{"formula": "Bi4AsTe2Se2Br", "sg": "Cm", "xc": "PBE+D3(BJ)", "cell volume per atom [Å^3/atom]": 30.4}
{"formula": "half-Heusler LiZnP", "xc": "DFT-PBEsol", "cell volume per atom [Å^3/atom]": 15.2, "experimental value": "volume 16.08 Å³/atom (diffraction)"}
{"formula": "ordered ZnS0.6Se0.4", "sg": "R3m", "xc": "SevenNet-0 (machine-learned potential)", "cell volume per atom [Å^3/atom]": 21.6}
{"formula": "r-BN", "sg": "R3m", "xc": "vdW-DF-cx", "cell volume per atom [Å^3/atom]": 8.6, "experimental value": "BN (F-43m): volume 5.91 Å³/atom (diffraction)"}
{"formula": "Ga3AsP2", "sg": "Cc", "xc": "PBEsol+D3", "cell volume per atom [Å^3/atom]": 21.0}
{"formula": "ordered Sn0.5Ge0.5S0.5Te0.5", "sg": "Cm", "xc": "PET-OMat-S (machine-learned potential)", "cell volume per atom [Å^3/atom]": 27.3}
{"formula": "VWO5", "sg": "Pmma", "xc": "SevenNet-l3i5 (machine-learned potential)", "cell volume per atom [Å^3/atom]": 12.2}
{"formula": "BiSbNi2", "sg": "P-6m2", "xc": "DFT-PBE", "cell volume per atom [Å^3/atom]": 18.9}
{"formula": "ordered MgZnSn0.5Si0.5O4", "sg": "Imm2", "xc": "rigid-ion Morse (force field)", "cell volume per atom [Å^3/atom]": 10.6}
{"formula": "HfSiO4", "sg": "C2", "xc": "MACE-MPA-0 (machine-learned potential)", "cell volume per atom [Å^3/atom]": 19.4, "experimental value": "HfSiO4 (I41/amd): volume 10.73 Å³/atom (diffraction)"}
{"formula": "ST12 Si", "xc": "PET-MAD-S 1.6 (machine-learned potential)", "cell volume per atom [Å^3/atom]": 18.4, "experimental value": "Si (Fd-3m): volume 20.02 Å³/atom (298 K, diffraction)"}
{"formula": "Cs3CuS", "sg": "P63/mmc", "xc": "SevenNet-l3i5 (machine-learned potential)", "cell volume per atom [Å^3/atom]": 48.0}
{"formula": "Y3LuAl2O9", "sg": "P31m", "xc": "DFT-PBE", "cell volume per atom [Å^3/atom]": 12.9}
{"formula": "Nb2C", "sg": "P-3m1", "xc": "DFT-PBEsol", "cell volume per atom [Å^3/atom]": 13.8}
{"formula": "TiVSi4", "sg": "Amm2", "xc": "MACE-MPA-0 (machine-learned potential)", "cell volume per atom [Å^3/atom]": 13.5}
{"formula": "ordered Si0.5Ge0.5", "sg": "Imm2", "xc": "DFT-PBEsol", "cell volume per atom [Å^3/atom]": 21.4}
{"formula": "ZnTe", "sg": "F-43m", "xc": "Stillinger-Weber (force field)", "cell volume per atom [Å^3/atom]": 28.4, "experimental value": "volume 28.22 Å³/atom (diffraction)"}
{"formula": "Ag3PtAu2", "sg": "C2", "xc": "DFT (r2SCAN)", "cell volume per atom [Å^3/atom]": 16.9}
{"formula": "Mg2AsI", "sg": "R3m", "xc": "DFT-PBEsol", "cell volume per atom [Å^3/atom]": 31.2}
{"formula": "FeB2", "sg": "Pnma", "xc": "MACE-MPA-0 (machine-learned potential)", "cell volume per atom [Å^3/atom]": 7.1, "experimental value": "FeB2 (P6/mmm): volume 8.12 Å³/atom (diffraction)"}
{"formula": "ordered Cd0.2Zn0.8O", "sg": "Cm", "xc": "SevenNet-0 (machine-learned potential)", "cell volume per atom [Å^3/atom]": 13.2}
{"formula": "ordered Na0.5Li0.5BaCa2N", "sg": "Amm2", "xc": "DFT-PBEsol", "cell volume per atom [Å^3/atom]": 32.4}
{"formula": "ordered InTe0.5Se0.5", "sg": "Cm", "xc": "rev-vdW-DF2", "cell volume per atom [Å^3/atom]": 33.1}
{"formula": "TaNb2C3", "sg": "P-3m1", "xc": "DFT-PBEsol", "cell volume per atom [Å^3/atom]": 11.0}
{"formula": "anti-NiAs-type NbN", "xc": "DFT-PBE", "cell volume per atom [Å^3/atom]": 10.7, "experimental value": "volume 10.55 Å³/atom (diffraction)"}
{"formula": "K2PdBr3Cl", "sg": "Amm2", "xc": "PET-MAD-S 1.6 (machine-learned potential)", "cell volume per atom [Å^3/atom]": 32.7}
{"formula": "Si7C", "sg": "P-43m", "xc": "PET-OMat-S (machine-learned potential)", "cell volume per atom [Å^3/atom]": 17.5}
{"formula": "ordered SrBr1.5I0.5", "sg": "P-6m2", "xc": "PET-OMAD-S (machine-learned potential)", "cell volume per atom [Å^3/atom]": 47.6}
{"formula": "Na3TaNb2O9", "sg": "P-3m1", "xc": "MACE-MPA-0 (machine-learned potential)", "cell volume per atom [Å^3/atom]": 12.8}
{"formula": "CsMgBr3", "sg": "R-3m", "xc": "PBEsol+D3(BJ)", "cell volume per atom [Å^3/atom]": 29.7}
{"formula": "Ba3SrZr4O12", "sg": "Pm", "xc": "SevenNet-l3i5 (machine-learned potential)", "cell volume per atom [Å^3/atom]": 15.1}
{"formula": "Sr2PbBaHF7", "sg": "Pm", "xc": "DFT-PBEsol", "cell volume per atom [Å^3/atom]": 17.1}